Simulation summary

Within r2SCAN+D3(BJ), trigonal TiPt4Se5Te5 (No. 156) is found to have a density of electronic states g(E) within roughly 0.4 eV on either side of the Fermi level of 0.367 states/eV per atom, a spin polarisation of the electronic states near the Fermi level of 9.76 % and a largest local magnetic moment (spin contribution) of 0.158 μB.

When undoped Ba2ZrTiO6 (alloy, Pm-3m) is measured, the band gap is 3.3 eV (diffuse reflectance). V substituting for Ti in Ba2ZrTiO6 (Fm-3m) (1 in 4) was studied in HSE06 hybrid DFT (remark: doubtful), where its calculated largest E_g near the Fermi energy equals 2.390 eV.

Within r2SCAN meta-GGA, CaV2O5 (Pmmn) is found to have a largest local magnetic moment (spin contribution) of 0.979 μB.

Within GAM, tetragonal HfMnCu4Ga2 (No. 123) is found to have a magnetic moment per atom of 0.51 Bohr magnetons per atom.

a (11-20)-oriented rhombohedral BaMg2Ag4Zn surface (No. 166) (4.6 Å thin film) was studied in r2SCAN meta-GGA, where its mean distance to the closest neighbouring atom equals 2.775 Å, its slab thickness between the outermost nuclei equals 2.550 Å and its shortest nearest-neighbor distance equals 2.596 Å.

orthorhombic FeCoPt2O6 (No. 65) was studied in r2SCAN meta-GGA (remark: doubtful), where its density of electronic states g(E) within roughly 0.4 eV on either side of the Fermi level equals 0.298 states/eV per atom and its enthalpy of mixing ΔH_mix from the Cmmm end members CoPtO3 and FePtO3 equals -17.50 meV atom⁻¹.

N_C (site 1 of 3) in trigonal ZrTi5C6 (No. 164) (1/24 substitution) was studied in DFT (PBEsol), where its density of electronic states g(E) within roughly 0.4 eV on either side of the Fermi level equals 0.168 states/eV per atom.

YBiMo2N6 (C2/c) was studied in DFT (PBEsol), where its cell volume per atom equals 15.1 A^3/atom.

Vanadium on the Ta site in rhombohedral TaRe3S4Te4 (No. 160) (1/4 substitution) was studied in MS-PBEl (remark: doubtful: it includes the strain energy of another functional's geometry), where its substitutional energy equals -0.05 eV.

Bi_Te in tetragonal Mg2CdHgTe4 (No. 82) (1/16 substitution) was studied in HISS (remark: doubtful), where its calculated largest E_g near the Fermi energy equals 1.145 eV, its total magnetic moment per cell equals 1 μB and its largest local magnetic moment (spin contribution) equals 0.295 μB.

Y substituting for Mg in MgVO2 (C2/m) (1 in 8) was studied in MS-PBEl (remark: doubtful: it includes the strain energy of another functional's geometry), where its substitutional energy equals 1.38 eV.

Within r2SCAN+D3(BJ), a (11-20)-oriented rhombohedral InGa2BAs4 surface (No. 160) (7.8 Å thin film) is found to have a VBM depth below vacuum of 5.07 eV.

In experiments on AgF (Fm-3m), the band gap is 2.8 eV (4.8 K). Within HSE06 hybrid DFT, hexagonal silver fluoride (No. 194) is found to have a calculated largest E_g near the Fermi energy of 1.498 eV and a calculated energy gap between occupied and unoccupied states of 1.498 eV.

Neutral V_Al in cubic Fe2GaAl (No. 225) (cell size N_atoms = 32) was studied in r2SCAN meta-GGA, where its density of electronic states g(E) within roughly 0.4 eV on either side of the Fermi level equals 0.751 states/eV per atom, its spin polarisation of the electronic states near the Fermi level equals -52.76 % and its largest local magnetic moment (spin contribution) equals 2.764 μB.

Within r2SCAN+rVV10, Nb_Sc in cubic YScPt2 (No. 225) (1/8 substitution) is found to have a density of electronic states g(E) within roughly 0.4 eV on either side of the Fermi level of 0.593 states/eV per atom.

Neutral vanadium on the P site (9-fold site) in hexagonal HfV6P4 (No. 187) (cell size N_atoms = 33) was studied in r2SCAN meta-GGA (remark: doubtful: the average over energy may be far from the value at the Fermi level itself, and can even change the other way), where its density of electronic states g(E) within roughly 0.4 eV on either side of the Fermi level equals 0.837 states/eV per atom.